Calculated properties

GaAl2P2Sb in Imm2 was studied in DFT (r2SCAN), where its E_form equals -0.47 eV atom⁻¹.
WZ indium monophosphide (-2% biaxial strain in the (0001) plane) was studied in DFT (PBEsol), where its lattice strain Δd/d_0 of the (0001) planes equals 1.171 %.
Within AM05, orthorhombic platinum monosilicide is found to have an electronic DOS in a window of about ±0.2 eV centered on the Fermi energy of 0.243 states/eV per atom.
Ta3W2Ru5 in P2/m was studied in DFT (PBE), where its electronic DOS in a window of about ±0.2 eV centered on the Fermi energy equals 0.629 states/eV per atom.
Cd3In2GeO8 in Cm (+0.75% biaxial strain in the (001) plane) was studied in SevenNet-0 (machine-learned potential), where its atomic volume equals 14.2 Å³ per atom.
Within HSE06@PBE, a two-dimensional structure of ZrPtS2Se2 (+1.5% uniaxial strain in its plane, at right angles to a shortest lattice vector) (remark: doubtful) is found to have a conduction band minimum below the vacuum level of 4.64 eV.
Within PW91, Ni5AuSn2 in Amm2 is found to have an electronic DOS in a window of about ±0.2 eV centered on the Fermi energy of 0.588 states/eV per atom.
GeSiO4 in I41md (+0.5% uniaxial strain along [110]) was studied in revPBE+D3(BJ), where its calculated direct gap E_g,dir equals 2.926 eV.
Within rev-vdW-DF2, Sc2Ge2Te5 in P3m1 (P3m1 order with 29% unlike pairs) is found to have a D_calc of 5.711 g/cc, an average nearest-neighbor distance ⟨d_NN⟩ of 2.865 Å, a length of lattice vector a of 4.093 Å and a c of 35.00 Å.
TiSnSe4 in Imma (-2.25% biaxial strain in the (001) plane, other dimensions held) was studied in DFT (PBE), where its electronic DOS in a window of about ±0.4 eV centered on the Fermi energy equals 0.333 states/eV per atom.
A two-dimensional structure of Sn3MgO4 was studied in DFT (PBEsol), where its average nearest-neighbor distance ⟨d_NN⟩ equals 2.090 Å, its separation of the outermost nuclei along the surface normal equals 2.368 Å, its length of lattice vector a equals 3.899 Å and its avg. NN distance at the Mg site (4 neighbors) equals 1.990 Å.
Within DFT (PBEsol), TaWCr2P4 in Amm2 (at 3 GPa) is found to have an electronic DOS in a window of about ±0.2 eV centered on the Fermi energy of 0.441 states/eV per atom.
Within PBE+D3(BJ), Sn2CS2 in I4/mmm is found to have an electronic DOS in a window of about ±0.2 eV centered on the Fermi energy of 0.282 states/eV per atom.
TiSiN2O in P21 was studied in DFT (r2SCAN) (remark: doubtful), where its harmonic average of the effective mass of holes over crystal directions equals 2.858 m_0.
Within PBE+D3(BJ), InGaPAs in I212121 is found to have an atomic volume of 24.5 Å³ per atom.
Ga4TeSe2S in P3m1 (-1% uniaxial strain along [11-20]) was studied in PBE+D3(BJ), where its mean ε_trans equals 0.222 %.
Sn2Ge3S2Te3 in Cm (-2.4% uniaxial strain along [010]) was studied in DFT (r2SCAN), where its calculated band-gap energy equals 0.41 eV.
Sn5STe4 in I4/mmm (+0.5% biaxial strain in the (001) plane) was studied in DFT (PBE), where its atomic volume equals 31.8 Å³ per atom.
Sn3Ge3N8 in P-6 (+1% biaxial strain in the (0001) plane) was studied in DFT (PBE), where its lattice strain Δd/d_0 of the (0001) planes equals -0.320 %.
Within DFT (PBEsol), In2PAs in P-4m2 is found to have a G_H of 28.84 GPa, a VRH-averaged elastic modulus E of 74.48 GPa, a c11 of 104.5 GPa, a c12 of 28.29 GPa, a c13 of 46.55 GPa and a c33 of 83.49 GPa.
Within DFT (PBE), Ru2PtCuAl in I4mm is found to have an atomic volume of 13.7 Å³ per atom.
MoReSe4 in P-6m2 was studied in DFT (r2SCAN), where its electronic DOS in a window of about ±0.2 eV centered on the Fermi energy equals 0.548 states/eV per atom.
Y2Ga2AlInN6 in P1 (+1.5% uniaxial strain along [001]) was studied in SCAN, where its effective mass of electrons equals 0.38 m_0.
Within WC, TiO2 in P42/nmc is found to have an atomic volume of 9.7 Å³ per atom. In experiments on TiO2 (P42/mnm), the volume is 10.41 Å³/atom (diffraction).
Within DFT-LDA, zirconium(IV) oxide in Pca21 is found to have an atomic volume of 10.9 Å³ per atom. Experiment gives it a volume of 11.28 Å³/atom (diffraction).
Co2PtAl4 in Cm was studied in WC, where its electronic DOS in a window of about ±0.2 eV centered on the Fermi energy equals 0.600 states/eV per atom, its spin polarisation near the Fermi level equals -33.52 % and its largest local spin magnetic moment μ_spin equals 0.594 μB.
Within HSE06@PBE, Pb2HfSnO6 in P4/mmm (at 2.5 GPa) is found to have a calculated band-gap energy of 3.61 eV.
TiMoN2 in P-6 was studied in PET-OMat-S (machine-learned potential), where its atomic volume equals 10.5 Å³ per atom.
Cs2RbBr3 in I4/mmm was studied in DFT (PBE), where its atomic volume equals 48.2 Å³ per atom.
cubic perovskite strontium titanium trioxide (-1% biaxial strain in the (001) plane) was studied in DFT (PBE), where its atomic volume equals 12.1 Å³ per atom. Experiment gives unstrained SrTiO3 (Pm-3m) a volume of 11.91 Å³/atom (diffraction).
Cd3Bi2S2Cl8 in C2/m was studied in PET-OMAD-S+D3(BJ) (machine-learned potential), where its wavenumber of the lowest-lying optical phonon at the Brillouin zone centre (negative if imaginary) equals 20.33 cm^-1.
Within DFT-LDA, Cu2ZnGeTe4 in I-4 (+0.8% biaxial strain in the (001) plane) is found to have a strain energy of 0.757 meV per atom and a mean biaxial stress (tension positive) of 0.584 GPa.